AgSn (P2/m) by HSE06 → theoretical energy gap 0.00 eV
Sc₂SiGeS₆ (R3) by r2SCAN+D3(BJ) → CBM effective mass 1.19 mₑ
TiSe₂Cl₂ (P1̄), keeping the ZrSe₂Cl₂ lattice by HSE06+D3 → theoretical energy gap 1.78 eV
K₂AlInTe₄ (I4̄2m) by r2SCAN+D3(BJ)-ATM (remark: without LO-TO splitting) → highest-frequency Γ mode without LO–TO splitting 306 cm⁻¹
GaAlP₂ (P4̄m2), +0.5% biaxial strain parallel to (001) by r²SCAN → lowest ω_opt(Γ) (< 0 if imaginary) 137.3 cm⁻¹, average lattice thermal conductivity at room temperature 51.87 W/(m·K), κL (⊥ c, 300 K) 56.05 W/(m·K), lattice thermal conductivity κL along c at room temperature 43.51 W/(m·K), mean κ_lat of the monoisotopic crystal at room temperature 53.45 W/(m·K)
MgYAg₂Si₂ (P3̄m1) by PBEsol → enthalpy of formation -0.40 eV per atom
MnSnS₄ (P2/m), shear strain of +4.5% between the [010] and [001] directions by rVV10 (remark: without LO-TO splitting) → highest-frequency Γ mode without LO–TO splitting 321 cm⁻¹
Ca₂LaNbO₆ (R3̄) by r²SCAN → enthalpy of formation -3.28 eV per atom
Ag₂ZnGeSe₃S (Cm) by r²SCAN → CBM effective mass 0.09 mₑ
TiTe2 (P63mc), +4.5% biaxial strain in the (0001) plane by LDA (VWN) → DOS near EF (about ±0.2 eV) 0.614 states/eV per atom
chalcopyrite CuGaSe₂ by LDA → V/N 21.0 Å³ per atom [experiment: volume = 21.76 Å³/atom (293 K, diffraction)]
RbCd₅ (P6/mmm) by r²SCAN → intrinsic resistivity at 300 K 31.4 μΩ cm